crystal, symmetry, case, method, V/N [Å3/atom], measured
rock-salt BiLa, -, -, DFT (PBEsol), 35.2, -
GaCuSSe, Cc, under biaxial strain of +2.4% in the (100) plane, DFT (PBE), 21.8, -
Ni2CoSi6, Immm, under biaxial strain of +2.25% in the (001) plane, DFT (PBEsol), 13.1, -
hcp Os, -, -, SevenNet-l3i5 (machine-learned potential), 14.4, volume = 13.99 Å³/atom (diffraction)
Pd3PtSi4, Pm, under biaxial strain of +3.6% in the (010) plane, DFT (PBE), 15.4, -
CrGeSeTe, R3m, -, DFT (PBE), 23.2, -
W3NbC4, Imm2, -, DFT (PBE), 10.8, -
LiF, -, -, DFT (PBEsol), 8.0, volume = 8.17 Å³/atom (diffraction)